Calculated properties

NiZnSn<sub>2</sub> [No. 164] / r2SCAN meta-GGA / formation energy from the elements: -0.12 eV atom⁻¹
Ba<sub>2</sub>PbHfO<sub>6</sub> [No. 225] / MACE-MPA-0 (machine-learned potential) / formation energy from the elements: -2.69 eV atom⁻¹
Ta<sub>2</sub>Mo<sub>2</sub>TiC<sub>5</sub> [No. 139] / LAK (remark: doubtful: it includes the strain energy of another functional's geometry) / formation energy from the elements: -0.41 eV atom⁻¹
scheelite-type AgTcO4 [I41/a] / SevenNet-0 (machine-learned potential) / formation energy from the elements: -1.10 eV atom⁻¹
ZrTiSi4 [F222] / PET-OMat-S (machine-learned potential) / formation energy from the elements: -0.51 eV atom⁻¹
RhNiAl<sub>2</sub> [No. 123] / DFT (PBEsol) / formation energy from the elements: -0.87 eV atom⁻¹
ordered GeSe<sub>0.5</sub>Te<sub>0.5</sub> [No. 8], Cm chemical order, 56% hetero-pairs / PET-OMat-S (machine-learned potential) / formation energy from the elements: -0.15 eV atom⁻¹
AuCuSn<sub>2</sub> [No. 12] / DFT (PBEsol) (remark: doubtful: it includes the strain energy of another functional's geometry) / formation energy from the elements: -0.07 eV atom⁻¹
ScAlNb<sub>2</sub>O<sub>8</sub> [No. 21] / MS2 (remark: doubtful: it includes the strain energy of another functional's geometry) / formation energy from the elements: -3.08 eV atom⁻¹
Mg3ZnO4 [R3m] / AM05 / formation energy from the elements: -2.36 eV atom⁻¹
ZrSiC<sub>2</sub> [No. 8] / DFT (PBEsol) / formation energy from the elements: 0.01 eV atom⁻¹
CsCuCoF5 [C2/c] / PBE+U / formation energy from the elements: -2.37 eV atom⁻¹
CdBeSeTe [P3m1] / DFT (PBE) (remark: doubtful: it includes the strain energy of another functional's geometry) / formation energy from the elements: -0.34 eV atom⁻¹
EuNiAl4 [P21/m] / PBE+U / formation energy from the elements: -0.42 eV atom⁻¹
K<sub>3</sub>NaLi<sub>4</sub>S<sub>4</sub> [No. 215] / DFT-LDA / formation energy from the elements: -1.23 eV atom⁻¹
AuSn8Sb [C222] / DFT (PBEsol) / formation energy from the elements: -0.02 eV atom⁻¹
Pb<sub>2</sub>SnTiO<sub>6</sub> [No. 6] / r2SCAN meta-GGA (remark: doubtful: it includes the strain energy of another functional's geometry) / formation energy from the elements: -2.08 eV atom⁻¹
AlB<sub>3</sub>N<sub>3</sub>P [No. 25] / PBE+D3(BJ) / formation energy from the elements: -0.54 eV atom⁻¹
ZrN [P63/mmc] / MACE-MPA-0 (machine-learned potential) / formation energy from the elements: -1.69 eV atom⁻¹; vs lab value: ZrN (Fm-3m): formation enthalpy = -1.89 eV/atom (298 K)
MoSn<sub>2</sub> [No. 180] / DFT (PBEsol) / formation energy from the elements: 0.10 eV atom⁻¹
Ba<sub>2</sub>HfZrO<sub>6</sub> [No. 123] / DFT (PBEsol) / formation energy from the elements: -3.39 eV atom⁻¹
BaMgAsCl [No. 129] / MACE-MPA-0 (machine-learned potential) / formation energy from the elements: -1.34 eV atom⁻¹
hexagonal WO3 [P6/mmm] / DFT (PBE) (remark: doubtful: it includes the strain energy of another functional's geometry) / formation energy from the elements: -2.20 eV atom⁻¹; vs lab value: WO3 (yellow, P21/c): formation enthalpy = -2.18 eV/atom (298 K)
CsCl-type IrGa [No. 221] / DFT-LDA / formation energy from the elements: -0.41 eV atom⁻¹; vs lab value: formation enthalpy = -86.6 kJ/mol (298 K, direct synthesis calorimetry)
CdZnSSe [No. 160] / DFT (PBE) / formation energy from the elements: -0.63 eV atom⁻¹
O3-NaCoO<sub>2</sub> / DFT (PBE) / formation energy from the elements: -1.29 eV atom⁻¹
CoPdGe [No. 156] / MACE-MPA-0 (machine-learned potential) / formation energy from the elements: 0.00 eV atom⁻¹
HfTa<sub>3</sub>Si<sub>8</sub> [No. 38] / PET-OMAD-S (machine-learned potential) / formation energy from the elements: -0.46 eV atom⁻¹
ScGa2Y3N6 [Cm] / PET-MAD-S 1.6 (machine-learned potential) / formation energy from the elements: -1.37 eV atom⁻¹
Ni2CuSn [Pm-3m] / DFT (PBE) / formation energy from the elements: -0.03 eV atom⁻¹
L12 Au3Ag [Pm-3m] / r2SCAN meta-GGA / formation energy from the elements: -0.06 eV atom⁻¹
GeSn<sub>4</sub>C [No. 44] / DFT (PBEsol) / formation energy from the elements: 0.51 eV atom⁻¹